With PBEsol, we obtain for the β-P$_2$W(010) surface (5.6 Å film) a work function of 5.06 eV.
With vdW-DF2, we obtain for the MoNTa(100) surface (space group P4/nmm, No. 129) (6.1 Å film) a work function of 3.75 eV.
Calculations on the N$_3$VZr$_2$(10$\bar{1}$0) surface (space group P$\bar{3}$m1, No. 164) (8.1 Å film) with PBE (remark: doubtful) yield a work function of 2.86 eV.
Calculations on the PtSeTe(11$\bar{2}$0) surface (space group P3m1, No. 156) (9.8 Å film) with LDA yield a work function of 4.99 eV.
Calculations on the CoNi$_2$(0001) surface (space group P$\bar{3}$m1, No. 164) (12.0 Å film) with PBEsol yield a work function of 5.05 eV.
Calculations on a (111) film of Ag3In (about 10 Å thick, with Bi for the outermost In) with PBE (remark: doubtful) yield a work function of 4.19 eV.
With PBE, we obtain for the GeHfSi$_3$Ti(100) surface (space group C2, No. 5) (6.5 Å film) a work function of 4.13 eV.
With LDA, we obtain for the Fe(111) surface (space group Fm$\bar{3}$m, No. 225) (9.8 Å film) (remark: doubtful) a work function of 5.49 eV. Experimentally, Fe (Im-3m) has a work function of 4.81 eV ((111) face).
Calculations on the (110) surface of Heusler MnCo2Si (space group Fm-3m) (7.9 Å film) with PBEsol yield a work function of 4.91 eV.
With PW91+SOC, we obtain for a film, in (101) orientation, of Hf$_2$Si (about 10 Å thick) a work function of 3.47 eV.
Calculations on a 2D sheet of HfSe$_2$SnTe$_2$ (space group P2/m, No. 10) (2 layers) with PBE yield a work function of 5.57 eV.
Calculations on the TaW(100) surface (space group Cmmm, No. 65) (9.6 Å film) with r2SCAN yield a work function of 3.98 eV.
With PBEsol, we obtain for the face-centered cubic Al(001) surface (4.0 Å film) (remark: doubtful: the result may have an error that comes from the set-up or the analysis) a work function of 4.36 eV. In experiments on it, the work function is 4.41 eV (fcc, (001) face).
Calculations on Si replacing Sb (SiSb) in a sheet of BiSbTe$_3$ (under +0.8% of biaxial strain in its plane, 25% Si) with PBE yield a work function of 4.92 eV.
With PBE, we obtain for the (010) surface of PtNiSi2 (space group Pmc21) (5.9 Å film) a work function of 4.74 eV.
With PBEsol, we obtain for a (010)-oriented surface of frohbergite (FeTe$_2$) (12.3 Å film) (remark: doubtful) a work function of 4.76 eV.
Calculations on the (001) surface of Nb3CN2 (space group Immm) (18.8 Å film) with PBE yield a work function of 3.35 eV.
With PBEsol, we obtain for Cl replacing Te (ClTe) (site 2 of 3) in a sheet of Bi$_2$Sb$_2$Se$_3$Te$_3$ (1 in 6) (remark: doubtful) a work function of 4.61 eV.
With optB88-vdW, we obtain for the (110) surface of Ni3Sn4 (space group C2/m) (3.9 Å film) a work function of 4.34 eV.
With PBE, we obtain for the CrNbP$_2$W$_2$(110) surface (space group P4mm, No. 99) (9.0 Å film) (remark: doubtful) a work function of 4.67 eV.
Calculations on a film, in (001) orientation, of IrO$_2$ (about 10 Å thick) with PBE yield a work function of 4.93 eV.
With PBEsol, we obtain for the Al$_6$CoNiRu$_4$(010) surface (space group Cmmm, No. 65) (6.2 Å film) a work function of 4.90 eV.
Calculations on the PdRuSi$_2$(001) surface (space group P2$_1$, No. 4) (14.2 Å film) with HSE06 yield a work function of 4.89 eV.
Calculations on the CoRuSi$_2$V$_2$(100) surface (space group Pmn2$_1$, No. 31) (7.4 Å film) with PBE yield a work function of 4.67 eV.
With vdW-DF-cx, we obtain for a 2D sheet of 2H-S$_2$Ta (space group P6$_3$/mmc, No. 194) (1 layer) a work function of 5.98 eV. When S2Ta (P63/mmc) is measured, the work function is 5.6 eV.
With PBEsol, we obtain for the (11-20) surface of HfNbCN (space group P3m1) (9.3 Å film) a work function of 3.87 eV.
With PBE, we obtain for the (100) surface of TiVO4 (space group Cmmm) (9.8 Å film) a work function of 5.96 eV.
Calculations on the AgS$_3$Ti$_3$(0001) surface (space group P6$_3$/mmc, No. 194) (6.7 Å film) with PBEsol yield a work function of 3.66 eV.
Calculations on the ordered Sn$_{0.5}$Si$_{0.5}$O$_2$(100) surface (space group Pmn2$_1$, No. 31) (4.5 Å film) with RPBE yield a work function of 6.64 eV.
With RPBE, we obtain for the MoNiPt(100) surface (space group Imm2, No. 44) (6.7 Å film) a work function of 4.56 eV.
Calculations on the (100) surface of TiNbGe2Si2 (space group C2) (8.6 Å film) with PBE yield a work function of 4.21 eV.
With PBE, we obtain for a film, in (001) orientation, of AlPt (about 10 Å thick, with Si for the outermost Al) a work function of 4.75 eV.